{"compound": "intermetallic PdAg₄Sn", "space_group": "C2/m", "method": "HSE06", "calculated E_g [eV]": 0.00}
{"compound": "Ca₆Se₃O₂", "space_group": "C2/m", "system": "(001) plane strained biaxially by +1%", "method": "HSE06", "calculated E_g [eV]": 0.72}
{"compound": "trigonal AgC₂N₃", "system": "sheared by +4.5% between the [0001] and [112̄0] axes", "method": "HSE06", "calculated E_g [eV]": 4.43}
{"compound": "intermetallic PtCd₂In", "space_group": "P4/mmm", "method": "HSE06", "calculated E_g [eV]": 0.00}
{"compound": "mercury zinc telluride HgZn₄Te₅", "space_group": "I4̄m2", "system": "at 8 gigapascals", "method": "PBEsol", "calculated E_g [eV]": 1.18}
{"compound": "CsSbCl₆", "space_group": "R3̄", "system": "(0001) plane strained biaxially by +1.2%", "method": "RS-DDH", "calculated E_g [eV]": 4.82}
{"compound": "sodium cadmium oxide Na₂CdO₂", "space_group": "I4/mmm", "method": "HSE06", "calculated E_g [eV]": 2.55}
{"compound": "BePbZn2S4", "space_group": "I-42m", "method": "B3LYP+SOC", "calculated E_g [eV]": 2.16}
{"compound": "chromium germanide CrGe₂", "space_group": "P6₂22", "method": "HSE06", "calculated E_g [eV]": 1.15}
{"compound": "B20 RuGe", "space_group": "P2₁3", "system": "under uniaxial strain of -3% in the [001] direction", "method": "r2SCAN0", "remark": "doubtful", "calculated E_g [eV]": 1.19, "measured": "unstrained RuGe (B20 cubic, P213): band gap = 0.15 eV (ceramic, electrical resistivity)"}
{"compound": "WTi₅C₃N₃", "space_group": "P4mm", "system": "at the lattice parameters of HfTi₅C₃N₃", "method": "LDA", "calculated E_g [eV]": 0.00}
{"compound": "indium gallium aluminum antimonide InGa₅AlSb₇", "space_group": "R3m", "method": "LDA (VWN)", "calculated E_g [eV]": 0.00}
{"compound": "mercury zinc tin arsenide HgZnSn₂As₄", "space_group": "I4̄", "method": "rev-vdW-DF2", "calculated E_g [eV]": 0.00}
{"compound": "intermetallic Zr₂NbCo₂", "space_group": "Immm", "system": "(001) in-plane biaxial strain of +3.6%, no out-of-plane cell relaxation", "method": "HSE06", "calculated E_g [eV]": 0.00}
{"compound": "intermetallic FePt₃", "space_group": "P4/mmm", "method": "r²SCAN", "calculated E_g [eV]": 0.00}
{"compound": "K₃H₃BrCl₂I₃", "space_group": "P1", "method": "r²SCAN", "calculated E_g [eV]": 4.54}
{"compound": "In2GaAl2N5", "space_group": "R3m", "method": "HISS", "calculated E_g [eV]": 2.74}
{"compound": "AgInGe₂O₆", "space_group": "R3", "method": "r²SCAN", "calculated E_g [eV]": 0.00}
{"compound": "Li2CdPbO4", "space_group": "I-42m", "method": "HSE06", "calculated E_g [eV]": 2.04}
{"compound": "intermetallic Ru₂CuAl₃", "space_group": "Cmmm", "system": "at the lattice parameters of Ru₂AuAl₃", "method": "HSE06", "calculated E_g [eV]": 0.00}
{"compound": "YSI", "space_group": "Pmmn", "method": "DD-r2SCANH", "calculated E_g [eV]": 4.51}
{"compound": "potassium lithium magnesium selenide KLiMgSe₂", "space_group": "I4̄m2", "method": "SCAN0", "calculated E_g [eV]": 4.51}
{"compound": "Cu₈SF₆", "space_group": "R3̄", "method": "r²SCAN", "calculated E_g [eV]": 0.21}
{"compound": "AgInTe₂O₈", "space_group": "C2/m", "system": "at the lattice parameters of AgInSe₂O₈", "method": "HSE06", "calculated E_g [eV]": 1.76}
{"compound": "HfSeH₂", "space_group": "Pmn2₁", "method": "AM05", "remark": "doubtful: the gap is so narrow that the bands may be crossed or inverted", "calculated E_g [eV]": 0.06}
{"compound": "MgCd3S4", "space_group": "P-43m", "system": "-0.8% biaxial strain in the (001) plane", "method": "HSE06", "calculated E_g [eV]": 2.64}
{"compound": "radium strontium tungsten oxide Ra₂SrWO₆", "space_group": "C2/m", "method": "LAK", "calculated E_g [eV]": 3.50}
{"compound": "strontium zirconium titanium oxide Sr₂ZrTiO₆", "space_group": "C2/m", "system": "(001) plane strained biaxially by -1.6%", "method": "r²SCAN", "calculated E_g [eV]": 3.12}
{"compound": "Ga₂Al₂B₂Sb₃P₃", "space_group": "C2", "method": "LAK", "calculated E_g [eV]": 0.89}
{"compound": "SrCaZnAs2", "space_group": "Cmc21", "system": "+1.6% biaxial strain in the (100) plane, other dimensions held", "method": "OFR2", "calculated E_g [eV]": 0.82}
{"compound": "Li₂Mg₂SbAs", "space_group": "P4mm", "method": "TASK", "calculated E_g [eV]": 1.90}
{"compound": "NaCl-type YSb", "method": "r2SCAN+rVV10", "calculated E_g [eV]": 0.00}